DFT results

PBE+U predicts that GdYNi2P8 (space group I4/mmm) has a lattice parameter along the a axis of 10.43 Å and a c-axis lattice parameter of 8.191 Å.
PBE+U predicts that triclinic CrI$_6$Na$_2$O$_{18}$ (space group P$\bar{1}$, triclinic) has a volume of 15 Å³ per atom.
GGA-PBEsol predicts that Sc2GaN3 (space group P-3m1) (-1.6% uniaxial strain along [11-20]) has a mean strain normal to the load axis of 0.439 %.
MACE-MPA-0 (machine-learned potential) predicts that TlSe-type thallium indium sulfide has a volume of 27 Å³ per atom. In experiments on TlInS2 (P63/mmc), the volume is 23.43 Å³/atom (diffraction).
rev-vdW-DF2 predicts that trigonal MoSe$_3$TeZr (space group P3m1, trigonal) (-0.8% isotropic strain within the (0001) plane) has a volume of 23 Å³ per atom.
PET-OMAD-S (machine-learned potential) gives tetragonal NiSi$_2$Ti (space group P4/mmm, tetragonal) (+0.75% isotropic strain within the (110) plane) a total energy per atom referenced to zero strain of 1.328 meV per atom and a mean in-plane stress σ$_∥$ (positive = tensile) of 2.276 GPa.
PBE0@PBE gives tetragonal Al$_2$O$_6$SnSr (space group I$\bar{4}$2m, tetragonal) (at a pressure of 6 GPa) a calculated minimum direct energy gap of 3.233 eV.
GGA-PBEsol gives cubic Cr$_3$HfN$_4$ (space group Pm$\bar{3}$m, cubic) (remark: not the ground state) a magnetization M of 1.0 Bohr magnetons per atom.
r²SCAN predicts that tetragonal PbTe$_2$Zn (space group I4/mcm, tetragonal) has a lattice parameter along the a axis of 8.026 Å, a c-axis lattice parameter of 7.112 Å, a crystallographic density D$_x$ of 7.652 g/cm³ and an avg. NN distance r$_{NN}$ of 2.881 Å.
GGA-PBEsol predicts that Sr2HfFeO6 (space group P4/mmm) (on the lattice of Sr2RuFeO6) has an avg. NN distance r$_{NN}$ of 2.048 Å and a mean distance between the hafnium site and the 6 closest atoms of 1.991 Å.
r2SCAN+D3(BJ) predicts that rhombohedral Sb$_2$SeTe$_2$ (space group R3m, rhombohedral) (-1% [11$\bar{2}$0] uniaxial strain) has a total energy per atom referenced to zero strain of 0.585 meV per atom and an applied uniaxial stress (σ > 0 for tension) of -0.611 GPa.
GGA-PBEsol gives monoclinic GePbSi$_{10}$ (space group Cm, monoclinic) (remark: doubtful: it includes the strain energy of another functional's geometry) a heat of formation of 0.1 eV per atom.
GGA-PBEsol gives CdZnSe2 (space group P-4m2) a volume of 25 Å³ per atom.
AM05 gives monoclinic MoPt$_5$ (space group Cm, monoclinic) (+3% isotropic strain within the (001) plane) a calculated VBM–CBM gap of 0.0 eV.
GGA-PBEsol predicts that orthorhombic ReW$_3$ (space group Immm, orthorhombic) (-0.8% [010] uniaxial strain) has a DOS within ~0.2 eV of E$_F$ of 0.635 states/eV per atom, a Fermi velocity averaged over the Fermi surface of 6.292 10⁵ m/s, a total energy per atom referenced to zero strain of 1.330 meV per atom and an applied uniaxial stress (σ > 0 for tension) of -3.157 GPa.
GGA-PBEsol predicts that CoO$_2$Pt delafossite has a DOS within ~0.2 eV of E$_F$ of 0.200 states/eV per atom.
GGA-PBEsol predicts that tetragonal KLiSe (space group P4/nmm, tetragonal) (+0.8% [100] uniaxial strain) has a volume of 24 Å³ per atom. In the lab, unstrained KLiSe (P4/nmm) shows a volume of 24.62 Å³/atom (diffraction).
GGA-PBEsol predicts that LiAgB2Si2 (space group P-3m1) (on the lattice of LiCuB2Si2) has a calculated VBM–CBM gap of 0.0 eV.
GGA-PBE predicts that orthorhombic O$_4$TiW (space group Cmmm, orthorhombic) (-2.4% [001] uniaxial strain) has a longest O–X distance (X = first-shell neighbor) of 2.028 Å and a mean strain normal to the load axis of 0.710 %.
HSE06+D3(BJ) gives a two-dimensional structure of AlGaNa$_2$Se$_2$Te$_2$ an electron work function of 3.7 eV.
GGA-PBEsol predicts that trigonal As$_2$Cd$_4$S (space group P3m1, trigonal) (-1% isotropic strain within the (0001) plane) has a DOS within ~0.2 eV of E$_F$ of 0.098 states/eV per atom, a total energy per atom referenced to zero strain of 2.177 meV per atom and a mean in-plane stress σ$_∥$ (positive = tensile) of -1.032 GPa.
GGA-PBEsol predicts that TiO2(B) (space group C2/m) (-0.75% uniaxial strain along [010]) has a lattice parameter along the a axis of 12.22 Å, a lattice constant b of 3.706 Å, a c-axis lattice parameter of 6.549 Å, a crystallographic density D$_x$ of 3.743 g/cm³, an avg. NN distance r$_{NN}$ of 1.849 Å and a shortest center-to-vertex distance in the Ti coordination polyhedron of 1.768 Å. Measurements on TiO2 (C2/m) find a = 12.197, b = 3.754, c = 6.535 Å (on the paper's own axes). Measurements on unstrained TiO2 (TiO2(B), monoclinic, C2/m) find a density of 3.73 g/cm³.
PET-OMAD-S (machine-learned potential) predicts that rhombohedral Pb$_2$S$_4$SeZn$_3$ (space group R3m, rhombohedral) (remark: without LO-TO splitting) has a highest optical phonon frequency at Γ of 321 1/cm.
HSE06@PBE predicts that trigonal S$_2$Se$_2$SnZr (space group P3m1, trigonal) (+2% [1$\bar{1}$00] uniaxial strain) has a calculated VBM–CBM gap of 1.3 eV.
GFN1-xTB (tight binding) gives inverse spinel magnesium gallium oxide (space group Imma, orthorhombic) a relative energy vs. the R3m polymorph of -63.70 meV per atom.
PET-OMAD-S (machine-learned potential) gives cuprite dicopper oxide (at a pressure of 3 GPa) a volume of 12 Å³ per atom. As measured, Cu2O (Pn-3m) at ambient pressure has a volume of 12.96 Å³/atom (diffraction).
r²SCAN gives cubic titanium (space group Im$\bar{3}$m, cubic) (at a pressure of 6 GPa) a calculated VBM–CBM gap of 0.0 eV. In experiments on Ti (β (bcc), Im-3m) at ambient pressure, the band gap is 0 eV (metallic, no gap).
LDA predicts that monoclinic tritellurium dichloride (space group P2$_1$/c, monoclinic) (remark: doubtful) has a conduction-band effective mass of 1.26 m₀.
GGA-PBE gives hexagonal InLuPd (space group P$\bar{6}$2m, hexagonal) (-1% isotropic strain within the (0001) plane) a DOS within ~0.2 eV of E$_F$ of 0.622 states/eV per atom.
GGA-PBE gives L12 NiPt3 (space group Pm-3m) a DOS within ~0.4 eV of E$_F$ of 1.450 states/eV per atom and a maximum spin magnetic moment on a single atom of 0.898 μB.
GGA-PBE gives tetragonal GeO$_6$PbTi$_2$ (space group I4mm, tetragonal) (-2% isotropic strain within the (001) plane) a strain perpendicular to the (001) plane of 3.283 %.
GGA-PBEsol predicts that triclinic Al$_3$B$_2$GaN$_6$ (space group P1, triclinic) has a conduction-band effective mass of 0.42 m₀.